Simulation summary

HgCdTe2 (space group P-4m2) | r²SCAN | electron-phonon coupling strength calculated with r2SCAN at a hole concentration of 0.05 per atom: 0.157 | logarithmic average frequency of the Eliashberg function α²F(ω) from r2SCAN with 0.05 doped holes per atom: 4.8 meV | r2SCAN-based critical temperature for superconductivity in anisotropic theory under p-type doping of 0.05 holes per atom: 0.0 K | r2SCAN-calculated critical temperature for superconductivity at a hole doping level of 0.05 per atom: 0.0 K
tetragonal ZnSr2N2 (space group I4/mmm, No. 139) | r²SCAN | magnetic moment: 0.00 μB/atom
monoclinic Y4CN (space group C2/m, No. 12) | r2SCAN, from the Fermi surface | mean plasma energy ħω_p: 2.77 eV
tetragonal SnGdTe (space group P4/nmm, No. 129) | r2SCAN+rVV10 | modulus of elasticity in shear: 34 GPa | elastic modulus (E): 86 GPa
α-SnS, (100)-oriented surface | r2SCAN+rVV10 | VBM depth below vacuum: 4.60 eV; vs observed: ionisation energy 4.71 eV (single crystal, (100) face, XPS valence band edge and secondary electron cutoff)
Sr2MgIrO6 (space group I4/m) | r²SCAN | formation enthalpy: -2.33 eV atom⁻¹
monoclinic ordered CdSnAs0.5P1.5 (space group C2, No. 5) | a fit to the RPA's screening (on r2SCAN's bands) | screening parameter: 1.18 Å⁻¹
2H delafossite CoAgO2 | r2SCAN+rVV10 | ρ: 7.68 g/cm^3 | ΔE vs. competing phases: -107 meV per atom | energy of cohesion: 4.50 eV atom⁻¹
monoclinic Hf2Ce5O12 (space group C2/m, No. 12) | r²SCAN | ρ: 7.21 g/cm^3 | ΔE vs. competing phases: 34 meV per atom | energy of cohesion: 7.26 eV atom⁻¹
monoclinic Ca5Si2N6 (space group C2/c, No. 15) | r²SCAN | ρ: 3.07 g/cm^3 | ΔE vs. competing phases: -31 meV per atom | energy of cohesion: 5.08 eV atom⁻¹
orthorhombic LaInO3 (space group Pnma) | r²SCAN | magnetic moment: 0.00 μB/atom
tetragonal PdHf2Sb3 (space group P-4m2, No. 115) | r²SCAN | ρ: 10.36 g/cm^3 | ΔE vs. competing phases: 85 meV per atom | DOS(E_F): 0.45 per eV per atom
ilmenite-type SnMgO3 | Boltzmann equation in r2SCAN | highest-to-lowest directional ratio of lattice thermal conductivity κ_l at 300 K obtained by solving the BTE with r2SCAN force constants: 1.07 | worst-direction phonon thermal conductivity k_ph at 300 K (Boltzmann transport, r2SCAN): 13.05 W/mK | r2SCAN average phonon linewidth-to-frequency ratio at 300 K: 1.2 % | lattice thermal conductivity (κ_xx + κ_yy + κ_zz)/3 at 300 K (r2SCAN, BTE): 13.68 W/mK; vs observed: SnMgO3 (phase not stated): thermal conductivity 0.0808 W/(cm K) (321.7 K, bulk density 5.18 g/cm3, water absorption 0.26%)
trigonal Zr3C2N (space group P-3m1, No. 164) | r²SCAN | minimum over directions of the phonon-limited resistivity ρ at 300 K (r2SCAN, with SOC correction if any): 10.51 μΩ-cm
Ba2Zn6Ge3 (space group P-62m) | r²SCAN | superconducting gap variation across the Fermi surface (r2SCAN, SOC-corrected where applicable): 39 % | r2SCAN London penetration depth λ_L in the clean limit, including any SOC correction: 96 nm | clean-limit coherence length (r2SCAN, with any SOC correction): 214 nm | λ⟨ω²⟩ (r2SCAN, with any SOC correction): 80 meV² | Allen-Dynes logarithmic average frequency ω_ln (r2SCAN, any SOC correction included): 8.7 meV | superconducting thermodynamic critical field B_c at T = 0 K: 12 mT
orthorhombic GaPdSc (space group Pnma, No. 62), (201)-oriented surface | r²SCAN | vacuum work function: 3.71 eV
orthorhombic TiSCl (space group Pmmn, No. 59) | r2SCAN+rVV10 | maximum magnetic moment on an individual atom: 0.52 μ_B | μ_0M: 0.00 T | modulus of the electron spin polarization P(E_F): 0.00 % | lowest energy among non-FM spin configurations, referenced to FM: -13 meV per magnetic atom
KSb2Se4 (space group P-1) | r2SCAN+rVV10 | formation enthalpy: -0.57 eV atom⁻¹
wurtsalt ZrZnN2 | the Bethe-Salpeter equation for an X-ray absorption spectrum (on r2SCAN's bands) (remark: at one of N's 2 sites) | σ_abs at the first N K-edge XAS peak (BSE): 1.81 Mb
argyrodite (Ag8GeS6) | r²SCAN | formation enthalpy: -0.23 eV atom⁻¹; vs observed: formation enthalpy -288 kJ/mol (at 298 K, by electromotive force measurements)
chalcopyrite SnZnP2, carriers: electrons | HSE06 with spin-orbit coupling where it matters, over all directions | CBM effective mass: 0.12 mₑ
tetragonal BeCd3S4 (space group I-42m, No. 121) | HSE06 | BTE-calculated κ_latt in the direction of easiest heat flow at 300 K (DFT-HSE06): 7.66 W/mK
cubic In2MgS4 (space group Fd-3m, No. 227) | Boltzmann equation in r2SCAN+rVV10 | ratio of coherence conductivity κ_c to total lattice thermal conductivity κ_L at 300 K (BTE with the r2SCAN functional): 5.92 % | highest-to-lowest directional ratio of lattice thermal conductivity κ_l at 300 K obtained by solving the BTE with r2SCAN force constants: 1.00 | worst-direction phonon thermal conductivity k_ph at 300 K (Boltzmann transport, r2SCAN): 7.03 W/mK | mean relative phonon linewidth at 300 K (BTE, r2SCAN): 1.99 % | lattice thermal conductivity (κ_xx + κ_yy + κ_zz)/3 at 300 K (r2SCAN, BTE): 7.03 W/mK
trigonal Al2Mg2Po5 (space group P-3m1, No. 164) | r2SCAN+rVV10 | bulk elastic modulus: 30 GPa